First-principles data

DFT (PBEsol) predicts that half-Heusler TiPtGe has an atomic volume of 17.3 A^3/atom.

DFT (PBE) predicts that ordered EuS₀.₅Te₀.₅ [#123] (remark: doubtful) has a N(E) within ~0.2 eV of E_F of 0.594 states/eV per atom and a spin polarisation in the vicinity of the Fermi level of 85.27 %.

MACE-MPA-0 (machine-learned potential) predicts that a sheet of MoS₂ (+1.2% biaxial strain in its plane) has a lowest optical-branch frequency at the BZ center (negative for an imaginary mode) of 246.6 cm-1.

Experimentally, unstrained Ba2InSbSe5 (Cmc21) has a band gap of 1.92 eV (powder). HSE06@PBE gives Ba2InSbSe5 [Cmc21] (-3% biaxial strain in the (001) plane) a calculated VBM–CBM gap of 1.56 eV.